Task: estimate the PET-OMat-S (machine-learned potential) result for BaLa2Zn2 (Cmmm) (on the lattice of BaCa2Zn2) (remark: without LO-TO splitting).
Answer: highest-frequency Γ mode without LO–TO splitting 165 cm^-1

Q: What does DFT (PBEsol) give for In<sub>5</sub>P<sub>4</sub>Sb (R3m) (remark: without LO-TO splitting)?
A: The highest-frequency Γ mode without LO–TO splitting is 318 cm^-1.

Q: What does DFT (PBEsol) give for TiNbMoGe (P4mm) (remark: without LO-TO splitting)?
A: The highest-frequency Γ mode without LO–TO splitting is 272 cm^-1.

Task: estimate the hybrid DFT (HSE06) result for TiTaNi<sub>2</sub>Si<sub>2</sub> (Amm2) (remark: without LO-TO splitting).
Answer: highest-frequency Γ mode without LO–TO splitting 418 cm^-1

Q: What does PET-OMAD-S (machine-learned potential) give for GaSiCN (P3m1) (remark: without LO-TO splitting)?
A: The highest-frequency Γ mode without LO–TO splitting is 769 cm^-1.

Q: What does DFT (r2SCAN) give for K<sub>2</sub>S<sub>2</sub>O<sub>5</sub> (P2<sub>1</sub>/m) (-0.75% biaxial strain in the (001) plane) (remark: without LO-TO splitting)?
A: The highest-frequency Γ mode without LO–TO splitting is 1180 cm^-1.

Task: estimate the MACE-MPA-0 (machine-learned potential) result for CoCu (Amm2) (remark: without LO-TO splitting).
Answer: highest-frequency Γ mode without LO–TO splitting 240 cm^-1

Task: estimate the PBEsol+D3(BJ) result for NaAgS (F-43m) (remark: without LO-TO splitting).
Answer: highest-frequency Γ mode without LO–TO splitting 274 cm^-1

Task: estimate the HISS result for ScIrGa<sub>2</sub> (Cmcm) (at 6 GPa) (remark: without LO-TO splitting).
Answer: highest-frequency Γ mode without LO–TO splitting 258 cm^-1

Task: estimate the PET-OMat-S (machine-learned potential) result for RuAuSn4 (P4/mmm) (remark: without LO-TO splitting).
Answer: highest-frequency Γ mode without LO–TO splitting 161 cm^-1

Q: What does SevenNet-l3i5 (machine-learned potential) give for BaIrSiO<sub>6</sub> (P312) (+2% uniaxial strain along [11-20]) (remark: without LO-TO splitting)?
A: The highest-frequency Γ mode without LO–TO splitting is 695 cm^-1.

Q: What does DFT (PBEsol) give for Ag<sub>2</sub>NaInBr<sub>4</sub> (P2/m) (remark: without LO-TO splitting)?
A: The highest-frequency Γ mode without LO–TO splitting is 130 cm^-1.

Task: estimate the DFT (PBEsol) result for SrCu2SiTe4 (I222) (remark: doubtful: it relaxed to a cell whose proportions differ from the given one's by over 8%; without LO-TO splitting).
Answer: highest-frequency Γ mode without LO–TO splitting 341 cm^-1

Q: What does DFT (PBEsol) give for chalcostibite CuSbS2 (Pnma) (-2.4% uniaxial strain along [010]) (remark: without LO-TO splitting)?
A: The highest-frequency Γ mode without LO–TO splitting is 351 cm^-1.
Measurements on CuSbS2 (chalcostibite, Pnma) find a highest zone-centre phonon of 335 cm⁻¹ (film, Raman).

Q: What does DFT (r2SCAN) give for YBiO<sub>4</sub> (P2/c) (remark: without LO-TO splitting)?
A: The highest-frequency Γ mode without LO–TO splitting is 635 cm^-1.

Task: estimate the WC result for ReAlPb (I4mm) (remark: without LO-TO splitting).
Answer: highest-frequency Γ mode without LO–TO splitting 317 cm^-1